Computed values

When tsumoite (BiTe) is calculated with PET-MAD-S 1.6 (machine-learned potential) (remark: doubtful: it includes the strain energy of another functional's geometry), the formation energy is -0.23 eV/atom. Experiment gives it a formation enthalpy of -34 kJ/mol, or -0.1762 eV/atom (298 K, EMF of concentration cells).